When the (010) surface plane of RhAsS [Pca2_1] (thickness t = 5.8 Å) is calculated with PBEsol+DMFT, the computed band gap is 0.41 eV. As measured, bulk RhAsS (phase not stated) has a band gap of 1.2 eV.

When a freestanding sheet of antimony(III) sulfide [P2_1/m] (2-layer-thick film) is calculated with SevenNet-l3i5+D3(BJ) (machine-learned potential), the cleavage energy is 0.49 J/m2.

When a (110)-oriented film of ZrCu2In (roughly 9 Å in thickness, outermost Cu sites occupied by Ag) is calculated with r2SCAN meta-GGA, the work function is 4.60 eV.

We ran r2SCAN meta-GGA on Te(Al) in orthorhombic perovskite scandium aluminate (substitution level 1/8) and found that its substitution energy is 11.57 eV.

When the (100) surface plane of eta-AuSn4 [Ccce] (thickness t = 13.1 Å) is calculated with MVS, the work function is 4.39 eV.

We ran r2SCAN+D3(BJ) on germanium phosphide [R-3m] and found that its formation energy is 0.00 eV/atom. As measured, GeP (C2/m) has a formation enthalpy of -21 kJ/mol (298.15 K).

When Cd(Mn) in MnNi3 [P6_3/mmc] (substitution level 1/6) is calculated with DFT (PBEsol), the density of states within about 0.4 eV of the Fermi level is 1.292 states/eV per atom, the spin polarisation near the Fermi level is 0.05 %, the net spin moment of the cell is 24.91 μB and the largest spin moment on one atom is 3.137 μB.

When Ni substituting for N in CN [Pnnm] (1 in 24) is calculated with DFT-LDA, the net spin moment of the cell is 1 μB and the largest spin moment on one atom is 0.517 μB.

We ran optB88-vdW on the (101) surface of BaScAs [P4/nmm] (15.9 Å film) (remark: doubtful: it includes the strain energy of another functional's geometry) and found that its surface energy is 0.86 J/m2.

When the (10-10) surface plane of Ca2Cu4SiGe [P-3m1] (thickness t = 10.6 Å) is calculated with HSE06 hybrid DFT (remark: doubtful), the density of states within about 0.2 eV of the Fermi level is 0.300 states/eV per atom.

When Cu substituting for Hf in HfGeO4 [I41/a] (1 in 8) is calculated with r2SCAN meta-GGA, the computed widest gap near the Fermi level is 3.670 eV and the computed gap between filled and empty levels is 0.065 eV.

We ran MACE-MPA-0 (machine-learned potential) on Ni3ZnAl2 [P4/mmm] and found that its bulk modulus is 156 GPa.

We ran r2SCAN meta-GGA on Sc2TiN3 [I4/mmm] and found that its lattice constant a is 3.117 Å and its lattice constant c is 13.16 Å.

When Pb(Si) in chalcopyrite magnesium silicon phosphide (substitution level 1/10) is calculated with WC, the computed widest gap near the Fermi level is 1.335 eV and the computed gap between filled and empty levels is 1.335 eV. Measurements on undoped MgSiP2 (chalcopyrite, I-42d) find a band gap of 2.34 eV (UV-vis-NIR transmittance).

When As substituting for Ga (4-fold site) in beta-Ga2O3 [C2/m] (1 in 12) is calculated with DFT-LDA, the computed widest gap near the Fermi level is 1.638 eV and the computed gap between filled and empty levels is 1.638 eV. Measurements on undoped Ga2O3 (C2/m) find a band gap of 4.8 eV.

We ran r2SCAN meta-GGA on a freestanding sheet of MoVTe4 [Cm] (2-layer-thick film) (remark: doubtful) and found that its work function is 4.91 eV.

When CaZnP [C2/m] is calculated with rSCAN, the computed band gap is 0.92 eV.

We ran DFT-LDA on the (110) surface of InSn [I41/amd] (8.6 Å film) and found that its work function is 4.05 eV.

When the (010) surface plane of Sc2FeSi2 [C2/m] (thickness t = 5.9 Å) is calculated with HISS, the magnetic moment is 0.45 μB/atom.

We ran DFT (PBEsol) on ZrIrGa5 [P4/mmm] and found that its lattice constant a is 4.210 Å and its lattice constant c is 6.647 Å.

When the (110) surface plane of MnPd4Al5 [P4/mmm] (thickness t = 4.3 Å) is calculated with DFT (PBEsol), the work function is 4.80 eV.

We ran HSE06 hybrid DFT on the (11-20) surface plane of cadmium metastannate [R3c] (thickness t = 5.5 Å) and found that its mean distance to the nearest neighbour is 2.044 Å, its distance between the film's outermost nuclei is 4.688 Å and its shortest distance between two atoms is 1.970 Å.

When Hf(La) in LiLa2FeO6 [R-3] (substitution level 1/8) is calculated with M05-2X (remark: not the ground state), the computed gap between filled and empty levels is 4.310 eV, the net spin moment of the cell is 11 μB and the largest spin moment on one atom is 3.329 μB.

We ran SCAN+rVV10 on V(Ta)^{×} in TaRu3B [Pm-3m] (35-site supercell, all Δμ = 0 relative to the elemental phases) (remark: doubtful: it includes the strain energy of another functional's geometry) and found that its formation energy is 4.75 eV.

When Pb2Sn2SeTe3 [R3m] is calculated with PET-OMat-S (machine-learned potential), the elastic constant C44 is 10.45 GPa and the Poisson's ratio (Hill average) is 0.328.

When Cu4SiGeSe6 [Cm] is calculated with DFT (PBEsol), the formation energy is -0.24 eV/atom.

We ran r2SCAN meta-GGA on Ge4Bi3InTe10 [Pm] and found that its density of states within about 0.4 eV of the Fermi level is 0.204 states/eV per atom.

We ran PET-OMat-S (machine-learned potential) on the (10-10) surface plane of CoCuSn6 [R-3] (thickness t = 3.5 Å) and found that its surface energy is 0.51 J/m2.

We ran TM on Y(Ag)^{×} in YPdAuAg [I-4m2] (32-site supercell, all Δμ = 0 relative to the elemental phases) (remark: doubtful: it includes the strain energy of another functional's geometry) and found that its formation energy is 0.55 eV.

When the (100) surface plane of Ba2CaB2S6 [C2/m] (thickness t = 14.9 Å) is calculated with DFT-LDA (remark: doubtful: it includes the strain energy of another functional's geometry), the surface energy is 0.58 J/m2.

When Tl(In) in Zr2InSn [P4/mmm] (substitution level 1/8) is calculated with PET-OMat-S (machine-learned potential), the substitution energy is 0.52 eV.

When Ba2Ag2CoO2Se2 [I4/mmm] is calculated with HSE06 hybrid DFT, the largest spin moment on one atom is 2.661 μB. Experiment gives it an ordered moment of 3.97 μB (for Co, 5 K, powder neutron diffraction).